| crystal | space group | system | method | remark | result | observed |
|---|---|---|---|---|---|---|
| 2H-tin disulfide | - | - | PBE+D3(BJ) | - | bulk modulus K 36 GPa | bulk modulus = 27.9 GPa |
| wurtzite InN | P63mc | - | HSE06+D3(BJ) | - | calculated minimum vertical band gap 0.720 eV | band gap = 0.7 eV (approximate) |
| aluminum nitride | - | +1% biaxial strain in the (10-10) plane | PBE+D3(BJ) | - | hole effective mass (harmonic mean over directions) 0.661 m0; strain energy 2.556 meV atom⁻¹; average of the two in-plane principal stresses (tension taken as positive) 3.907 GPa | - |
| tetragonal Al2GaP2Sb | I-4m2 | - | PBEsol | - | atomic volume 23 A^3/atom | - |
| In2BP2As | I-4m2 | - | LDA | - | atomic volume 20 A^3/atom | - |
| rhombohedral KO3Br | R3m | - | PBEsol | without LO-TO splitting | highest Γ-point phonon frequency 770 cm^-1 | - |
| zinc-blende AlP | F-43m | - | HSE06 | - | calculated band gap 2.4 eV | band gap = 2.45 eV (300 K) |
| trigonal Sn2CuPd | P-3m1 | - | r2SCAN | - | single-crystal elastic constant C13 76.51 GPa; single-crystal elastic constant C33 164.6 GPa; single-crystal elastic constant C44 61.85 GPa; direction-averaged Drude plasma frequency 7.414 eV; bare in-plane plasma frequency ωp,ab 7.901 eV; ωp ∥ c 6.329 eV | - |
| cubic lead fluoride | - | at 20 GPa | PET-OMAD-S (machine-learned potential) | without LO-TO splitting | highest Γ-point phonon frequency 335 cm^-1 | PbF2 (Fm-3m) at ambient pressure: highest zone-centre phonon = 257 cm⁻¹ (300 K, Raman scattering) |
| B2AsSb | P-4m2 | - | PBE+SOC | - | calculated band gap 0.7 eV | - |
| cubic Cr3V | Fm-3m | - | LDA | doubtful | enthalpy of mixing ΔH_mix with respect to pure Im-3m vanadium and Im-3m chromium -69.11 meV atom⁻¹ | - |
| cubic SnGaNb6 | Pm-3 | - | PET-OMat-S (machine-learned potential) | - | atomic volume 18 A^3/atom | - |